According to r2SCAN, Heusler Ru2TaAl (Fm-3m) has a mean atomic volume of 15 Å³/atom.
At the r2SCAN level, monoclinic Tl$_8$W$_3$O$_{13}$ (No. 3) shows a mean atomic volume of 20 Å³/atom.
At the r2SCAN+rVV10 level, hexagonal Ba$_2$CuP (No. 194) shows a mean atomic volume of 33 Å³/atom.
At the r2SCAN level, tetragonal YZrSiS$_2$ (No. 129) shows a mean atomic volume of 20 Å³/atom.
At the r2SCAN level, monoclinic PbZn$_2$(PO$_4$)$_2$ (No. 14) shows a mean atomic volume of 14 Å³/atom.
At the r2SCAN+rVV10 level, rhombohedral Ge$_3$Te$_4$ (No. 166) shows a mean atomic volume of 27 Å³/atom.
At the r2SCAN+rVV10 level, trigonal Ca$_2$CdO$_3$ (No. 164) shows a mean atomic volume of 13 Å³/atom.
According to r2SCAN, hexagonal ReOsB$_3$ (No. 186) has a mean atomic volume of 10 Å³/atom.
According to r2SCAN+rVV10, Cs1 Se4 Ta25 Te6 (P-4) has a mean atomic volume of 24 Å³/atom.
At the rev-vdW-DF2 level, tetragonal YC2 (I4/mmm) shows a mean atomic volume of 14 Å³/atom. In the lab, it shows a volume of 13.95 Å³/atom (diffraction).
At the r2SCAN level, Ta5B2C4 (Immm) shows a mean atomic volume of 10 Å³/atom.
At the r2SCAN+U level, triclinic Mg$_3$RuW$_4$O$_{16}$ (No. 2) shows a mean atomic volume of 11 Å³/atom.
According to r2SCAN, GaAlSb2 (P-4m2) has a mean atomic volume of 29 Å³/atom.
According to r2SCAN, trigonal K$_2$Pb$_2$Ti$_2$O$_7$ (No. 147) has a mean atomic volume of 19 Å³/atom.
According to r2SCAN+rVV10, monoclinic Zr$_6$TaIn$_3$C$_6$Bi$_2$ (No. 10) has a mean atomic volume of 18 Å³/atom.
According to r2SCAN, hexagonal YNiPt$_2$ (No. 194) has a mean atomic volume of 18 Å³/atom.
According to HSE06, STAS (Sr$_3$Al$_3$TaSi$_2$O$_{14}$) has a mean atomic volume of 13 Å³/atom.
According to HSE06, KZn8GaAl10S24 (P1) has a mean atomic volume of 22 Å³/atom.
According to r2SCAN+rVV10, Ba2SrTeO6 (R-3) has a mean atomic volume of 16 Å³/atom.
According to r2SCAN, triclinic Bi$_7$As$_9$O$_{24}$ (No. 1) has a mean atomic volume of 16 Å³/atom.
At the r2SCAN level, orthorhombic SiB$_2$O$_5$ (No. 33) shows a mean atomic volume of 12 Å³/atom.
At the r2SCAN+rVV10 level, Mg6AsPN2 (Imm2) shows a mean atomic volume of 15 Å³/atom.
At the r2SCAN level, hexagonal V$_2$CN (No. 194) shows a mean atomic volume of 9 Å³/atom.
According to r2SCAN, orthorhombic Sc$_2$Rh$_3$Si$_2$ (No. 72) has a mean atomic volume of 15 Å³/atom.
According to r2SCAN+rVV10, Na2CaBr4 (I4/mmm) has a mean atomic volume of 29 Å³/atom.
According to r2SCAN+rVV10, cubic SnSe$_2$ (tin(IV) selenide) (No. 227) has a mean atomic volume of 27 Å³/atom. Experiment gives SnSe2 (P-3m1) a volume of 25.73 Å³/atom (diffraction).
According to r2SCAN+rVV10, cubic Cu$_3$Tl$_2$S$_2$ (No. 199) has a mean atomic volume of 20 Å³/atom.
At the r2SCAN level, pyrochlore dysprosium ruthenate shows a mean atomic volume of 12 Å³/atom.
At the PBE0 level, SrHfTeO6 (P312) shows a mean atomic volume of 15 Å³/atom.
According to r2SCAN, tetragonal W$_2$B (ditungsten boride) (No. 140) has a mean atomic volume of 12 Å³/atom. Experimentally, it has a volume of 12.26 Å³/atom (diffraction).
At the r2SCAN+U level, LuBi3O6 (P-1) shows a mean atomic volume of 17 Å³/atom.
At the r2SCAN+rVV10 level, Cs6NaPb5Br18 (P-1) shows a mean atomic volume of 38 Å³/atom.